Computed values

Task: estimate the r2SCAN result for YbHf2N2 in R-3m.
Answer: density 12.34 g/cm³, cohesive energy 6.42 eV/atom and states at Fermi level 0.378 per eV per atom

Q: What does r2SCAN give for HfTa9O25 in P-1?
A: The energy above competing phases is 45 meV/atom.

Q: What does HSE06 give for vanadium dioxyfluoride in Cmcm?
A: The theoretical band gap is 2.84 eV.

Q: What does r2SCAN give for tungsten aluminum boride MAB phase?
A: The volume is 11.5 Å³ per atom.

Task: estimate the HSEsol result for Mg12Cd5SnSe6S12 in Cm.
Answer: theoretical band gap with spin-orbit coupling 1.84 eV, density 3.46 g/cm³ and energy above competing phases 90 meV/atom

Task: estimate the r2SCAN result for Sc2ZrCo3Si3 in Pnma.
Answer: bulk modulus 143 GPa

Q: What does r2SCAN give for CsIr2Ge2 in I4/mmm?
A: The shear modulus is 27 GPa and the Young's modulus is 67 GPa.

Q: What does HSE06 give for Zr7Ni8Sn4Sb4 in I-4m2?
A: The theoretical band gap with spin-orbit coupling is 0.70 eV.

Q: What does r2SCAN+rVV10, against HSE06's band edges give for Li on Be's site in CdBeS2 in Pna21?
A: The dopant acceptor level above the valence-band top is 0.59 eV and the defect's deepest level, from the nearer band edge is 0.59 eV.

Q: What does HSE06 give for CaMgS2 in R-3m?
A: The theoretical least direct gap is 4.69 eV.

Q: What does r2SCAN give for the (1 1 1) surface of Ti2Os4SnGe in P4/mmm?
A: The surface energy is 2.54 J/m².

Q: What does r2SCAN+rVV10 give for Na2MgSnSe4 in P4/nbm?
A: The bulk modulus is 30 GPa.

Q: What does r2SCAN give for the (0 0 1) surface of Eu2Te4O11 in C2/c (remark: may be polar)?
A: The surface energy is 0.61 J/m².

Task: estimate the r2SCAN+rVV10 result for the (0001) surface of YMgSi2Te6 in R3.
Answer: surface energy 0.15 J/m²

Q: What does r2SCAN give for chalcopyrite ZnSnAs2 in I-42d?
A: The shear modulus is 36 GPa and the Young's modulus is 90 GPa.
In the lab, it shows a Young's modulus of 98 GPa.

Task: estimate the r2SCAN result for OsB in P-6m2.
Answer: bulk modulus 374 GPa
As measured, OsB (P-6m2) has a bulk modulus of 431 GPa (powder).

Q: What does r2SCAN+rVV10 give for Cu2Hg3BeAl2Te8 in P-4?
A: The formation energy is -0.30 eV per atom.

Q: What does r2SCAN give for Sc3Zr2Pt3 in P63/mcm?
A: The theoretical band gap is 0.00 eV.

Q: What does HSE06, as a correction to r2SCAN+rVV10 give for the (0001) surface of T2-MgAl2C2 (against: water)?
A: The ionisation energy by HSE06 is 4.05 eV and the electron affinity by HSE06 is 1.52 eV.

Task: estimate the r2SCAN result for the (1 1 0) surface of YReB4 in Pbam.
Answer: surface energy 2.64 J/m²

Task: estimate the r2SCAN result for Zr3Si2As4 in Pmmn.
Answer: bulk modulus 123 GPa

Q: What does HSE06 give for Pb3HfO8 in P-421m?
A: The theoretical band gap is 1.43 eV.

Q: What does r2SCAN+rVV10 give for Cs3Zn2InBi3 in Pmmn?
A: The net magnetic moment is 0.00 μB per atom.

Q: What does r2SCAN give for the (02-21) surface of Hf6Rh7As3Te4 in R3 (remark: may be polar)?
A: The surface energy is 1.46 J/m².

Q: What does r2SCAN+U give for Mo5O12 in P213?
A: The formation energy is -1.97 eV per atom.

Q: What does r2SCAN give for ZrSi in Cmcm (no spin)?
A: The formation energy is -0.89 eV per atom.
As measured, ZrSi (phase not stated) has a formation enthalpy of -147.8 kJ/mol.

Q: What does r2SCAN+rVV10 give for Na3MgP2O6N in P21 (spin-unpolarized)?
A: The volume is 11.9 Å³ per atom.

Task: estimate the r2SCAN result for In8Ga3N11 in Cmc21.
Answer: electronic permittivity by r2SCAN 7.66

Q: What does HSE06 give for SrYbBe4N4 in I422 (remark: with spin-orbit coupling)?
A: The energy above competing phases is 63 meV/atom.

Q: What does r2SCAN+rVV10 give for In2SbAs in I-42d?
A: The density is 5.66 g/cm³, the energy above competing phases is 9 meV/atom and the cohesive energy is 3.06 eV/atom.

Q: What does HSE06 give for YSbBr3 in P-3?
A: The theoretical least direct gap is 1.90 eV.

Q: What does r2SCAN give for MnAlN2 in I-42d (remark: the magnetic order is undecided)?
A: The largest atomic moment is 3.08 μB and the magnetisation is 0.00 T.